DFT results

Al7P3As3Sb (space group R3m, rhombohedral); PET-MAD-S 1.6 (machine-learned potential) (remark: without LO-TO splitting); highest phonon wavenumber at q = 0 (without LO–TO splitting) 459 cm^-1
NiSi (space group Pmmn, orthorhombic), on the lattice of NiAl; PET-MAD-S 1.6 (machine-learned potential) (remark: without LO-TO splitting); highest phonon wavenumber at q = 0 (without LO–TO splitting) 303 cm^-1; vs measured: NiSi (Pnma): highest zone-centre phonon 398 cm⁻¹ (film, Raman scattering at room temperature)